First-principles data

When Ge$_3$Si$_2$Sn (#119) (+0.75% biaxial strain in the (001) plane) is calculated with DFT (PBE), the volume is 25 Å^3/atom.
When CoO$_6$RuV$_2$ (#146) (+1% biaxial strain in the (0001) plane) is calculated with DFT (PBEsol), the volume is 9 Å^3/atom.
We ran DFT (PBEsol) on SSeZn$_2$ (#115) and found that its volume is 21 Å^3/atom.
We ran DFT (r2SCAN) on Cd4MnS5 (R3m) and found that its maximum spin magnetic moment on a single atom is 4.384 Bohr magnetons.
When Al$_2$Si$_2$Sr (#164) is calculated with DFT (PBE), the volume is 23 Å^3/atom.
We ran DFT (r2SCAN) on Cd$_2$GeV (#123) and found that its calculated band gap is 0.0 eV.
When Ge$_4$Si$_2$Ta$_3$ (#5) (+0.75% shear strain between [010] and [001]) is calculated with DFT (r2SCAN), the average nearest-neighbour interatomic distance is 2.605 Å, the shortest bond length from Ge to its first coordination sphere is 2.611 Å and the longest Ge bond length in the first coordination shell is 3.368 Å.
We ran MACE-MPA-0 (machine-learned potential) on CoGeV (#194) and found that its softest optical mode frequency at q = 0 (negative if unstable) is 52.36 cm^-1.
We ran PET-OMat-S (machine-learned potential) on B$_3$C$_3$Gd (#160) and found that its Voigt–Reuss–Hill shear modulus is 23.64 GPa, its Young's modulus E in the Hill approximation is 67.19 GPa, its elastic constant C$_{11}$ is 249.4 GPa, its elastic constant C$_{12}$ is 174.5 GPa, its elastic constant C$_{13}$ is 153.0 GPa and its elastic constant C$_{33}$ is 127.2 GPa.
We ran SevenNet-l3i5 (machine-learned potential) on Y2PtZn (P4/mmm) (-0.5% biaxial strain in the (001) plane) and found that its softest optical mode frequency at q = 0 (negative if unstable) is 68.49 cm^-1.
We ran DFT (PBEsol) on Pt2GeSi (Pmc21) (+1% biaxial strain in the (001) plane) and found that its average DOS within approximately ±0.2 eV of the Fermi level is 0.240 states/eV per atom, its E$_{strained}$ − E$_{unstrained}$ is 2.223 meV/atom and its mean biaxial stress (tension positive) is 2.231 GPa.
When IrSi$_2$Ta (#31) is calculated with DFT (r2SCAN), the average DOS within approximately ±0.2 eV of the Fermi level is 0.349 states/eV per atom.
When CuPt-ordered Ga2AsSb (R3m) (at 4.5 GPa) is calculated with PET-OMat-S (machine-learned potential), the volume is 25 Å^3/atom.
When fluorite-type Al$_2$Cu (#225) is calculated with EAM (force field), the softest optical mode frequency at q = 0 (negative if unstable) is 223.2 cm^-1.
When Ga$_4$InP$_2$Sb$_3$ (#160) is calculated with revPBE+D3(BJ), the volume is 26 Å^3/atom.
We ran DFT-LDA on tetrataenite (FeNi) and found that its average DOS within approximately ±0.2 eV of the Fermi level is 0.666 states/eV per atom, its mean Fermi speed is 4.457 10⁵ m/s, its spin polarization ratio near the Fermi energy is -41.78 % and its maximum spin magnetic moment on a single atom is 2.548 Bohr magnetons. As measured, Fe0.5Ni0.5 (alloy, Fm-3m) has an ordered moment of 2.6 μB (for Fe, neutron diffraction and magnetometry).
We ran PBE+D3(BJ) on H$_2$LiN (#138) and found that its enthalpy of formation is -0.6 eV per atom. When H2LiN (I-4) is measured, the formation enthalpy is -179.5 kJ/mol (single crystal, 298 K).
When GaAl3B2N6 (Cm) is calculated with DFT-LDA, the enthalpy of formation is -1.3 eV per atom.
We ran PET-OMat-S (machine-learned potential) on HTiS2 (Cmcm) and found that its softest optical mode frequency at q = 0 (negative if unstable) is -702.2 cm^-1.
When MoSeTe (#187) (+0.75% uniaxial strain along [1-100]) is calculated with DFT (r2SCAN), the calculated smallest direct gap is 0.671 eV.
We ran rSCAN on rutile O$_2$Ta (at 9 GPa) and found that its volume is 11 Å^3/atom. Experiment gives O2Ta (I41/a) at ambient pressure a volume of 11.31 Å³/atom (diffraction).
We ran HSEsol on an isolated sheet of BiIn$_2$SbTe$_6$ and found that its calculated band gap is 0.4 eV.
We ran DFT (r2SCAN) on BaO$_9$Sr$_2$Ti$_3$ (#164) (-0.5% biaxial strain in the (0001) plane) and found that its volume is 12 Å^3/atom.
When CdHgSeTe (#156) is calculated with PET-OMat-S (machine-learned potential), the softest optical mode frequency at q = 0 (negative if unstable) is 23.43 cm^-1.